First-principles data

Formula & Symmetry & Case & lab value & Functional & Remark & Result \\
\hline
cobaltous chloride (CoCl2) & No. 122 & - & CoCl2 (C19, R-3m): density = 3.367 g/cm³ & PBE & not the ground state & density 2.583 g/cm^3; mean NN distance 2.260 Å; a 5.807 Å; c 9.899 Å; ⟨d_NN⟩ (Co site, 4-fold coordination) 2.260 Å \\
GeSi10Sn & No. 8 & -1.2% (010) biaxial strain & - & PBE & - & a 20.30 Å; cell length b 3.972 Å; c 6.756 Å; density 3.055 g/cm^3; mean NN distance 2.362 Å; shortest center-to-vertex distance in the Sn coordination polyhedron 2.516 Å \\
defect chalcopyrite cadmium selenogallate & No. 82 & -1% (001) biaxial strain & unstrained CdGa2Se4 (I-4): volume = 25.28 Å³/atom (diffraction) & r2SCAN & - & volume 25.9 Å³/atom \\
SrSi2 & P4132 & - & - & r2SCAN & - & lowest zone-center optical phonon frequency (negative if imaginary) 66.49 cm⁻¹ \\
NbZrTaO6 & P3m1 & - & - & PBE & - & volume 10.7 Å³/atom \\
trigonal lithium metaniobate & - & +2% uniaxial deformation along [11-20] & unstrained LiNbO3 (R3c): smallest direct gap = 4.3 eV (single crystal, 298 K, direct transition) & LDA & - & theoretical minimum direct band gap 3.388 eV \\
ordered Ta0.5Nb0.5Co3 & No. 187 & +0.75% uniaxial deformation along [11-20] & - & PBEsol & - & near-Fermi-level density of states (DOS, window half-width ≈ 0.2 eV) 0.986 states/eV per atom \\
Ag3Ni3Sn2 & No. 6 & - & - & MACE-MPA-0 (machine-learned potential) & - & G_VRH 23.18 GPa; Hill-averaged Young's modulus 63.29 GPa \\
In3AlAs4 & P3m1 & on the lattice of In3AlSb4 & - & PBEsol & - & mean NN distance 2.747 Å; ⟨d_NN⟩ (As site, 4-fold coordination) 2.785 Å \\
NbSe2 & - & sheet, -1% uniaxial strain along a shortest lattice vector & - & PBEsol & - & vacuum work function 5.56 eV \\
2H-tantalum disulphide & No. 194 & 1.5 GPa & TaS2 (P63/mmc) at ambient pressure: volume = 19.18 Å³/atom (diffraction) & PBE+D3(BJ) & - & volume 18.4 Å³/atom \\
La2MnSi2 & No. 55 & - & - & PBE & - & volume 23.5 Å³/atom \\
PbSTe & - & sheet, on the lattice of SnSTe & - & HSE06 & doubtful: this k-mesh is coarse for a metal & vacuum work function 5.55 eV \\
GeHgO3 & No. 155 & 3 GPa & - & PBEsol & - & a 5.477 Å; c 13.34 Å; density 9.237 g/cm^3; mean NN distance 1.980 Å; shortest center-to-vertex distance in the Hg coordination polyhedron 2.182 Å; longest center-to-vertex distance in the Hg coordination polyhedron 2.182 Å \\
AlBi2O6Sc & No. 146 & - & - & MACE-MPA-0 (machine-learned potential) & doubtful: it relaxed to a cell whose proportions differ from the given one's by over 8% & bulk modulus B 24 GPa \\
TiVO4 & I-4m2 & -1% biaxial strain in the (110) plane & - & PBE & - & a 3.773 Å; c 9.481 Å; density 4.008 g/cm^3; mean NN distance 1.926 Å; shortest center-to-vertex distance in the Ti coordination polyhedron 1.933 Å; longest center-to-vertex distance in the Ti coordination polyhedron 2.018 Å \\